DFT results

## NaLiBi2O6 (space group R32)
GGA-PBEsol results
volume: 13 Å3/atom

## Nb5Te4 (space group I4/m)
PET-OMat-S (machine-learned potential) results
volume: 23 Å3/atom
experimental value: volume = 21.63 Å³/atom (diffraction)

## cubic LaAlO3 (space group Pm-3m)
PET-OMat-S (machine-learned potential) results
volume: 11 Å3/atom
experimental value: volume = 11.08 Å³/atom (diffraction)

## PtCu4 (space group No. 71)
MEAM (force field) results
volume: 13 Å3/atom